Nb2GaSb3 (space group P-4m2); WC; density of states within about 0.2 eV of the Fermi energy: 0.310 states/eV per atom
ZnSnF6 (space group R-3); PET-MAD-S 1.6+D3(BJ) (machine-learned potential); formation enthalpy: -2.72 eV atom⁻¹
MgCd2S3 (space group P3m1); r2SCAN+rVV10 (remark: doubtful: it includes the strain energy of another functional's geometry); formation enthalpy: -1.10 eV atom⁻¹
MgScAuCu (space group F$\bar{4}$3m); HSE06 hybrid DFT; average volume per atom: 17.5 Å3/atom
Cs2SrSn2Se3S (space group Cm); HSE06 hybrid DFT; formation enthalpy: -1.17 eV atom⁻¹
Ca$_2$CuO$_3$ (space group Immm), (100) plane strained biaxially by +1%; HSE06 hybrid DFT (remark: without LO-TO splitting); ω$_{max}$(Γ): 614 cm^-1 [measured: unstrained Ca2CuO3 (Immm): highest zone-centre phonon 670 cm⁻¹ (powder, FTIR transmission)]
ordered HgSn$_{0.5}$Si$_{0.5}$Bi$_2$ (space group I$\bar{4}$); HSE06 hybrid DFT; average volume per atom: 36.0 Å3/atom
TiTaNb$_2$ (space group F$\bar{4}$3m), using the TiTaW$_2$ cell parameters; DFT (PBEsol); density of states within about 0.2 eV of the Fermi energy: 1.635 states/eV per atom; Fermi velocity averaged over the Fermi surface: 4.432 10⁵ m/s; Drude plasma energy ħω_p averaged over directions: 8.423 eV; ⟨ρλ⟩ (orientational average): 3.792 10⁻¹⁶ Ω m²
ordered Mg$_{0.5}$Cd$_{0.5}$Pd (space group Fm$\bar{3}$m), using the MgPd$_2$Cu cell parameters; r2SCAN meta-GGA; mean distance to the closest neighbouring atom: 2.643 angstrom; Cd-site bond length averaged over the 8 nearest neighbours: 2.643 angstrom
Hf$_2$VS$_3$Se$_3$ (space group R3); rVV10; formation enthalpy: -1.21 eV atom⁻¹
Rb$_2$GaF$_5$ (space group P4/mmm); HSE06 hybrid DFT; calculated band gap: 7.84 eV
Ga$_3$BNP$_3$ (space group Amm2); DFT (PBEsol); formation enthalpy: -0.31 eV atom⁻¹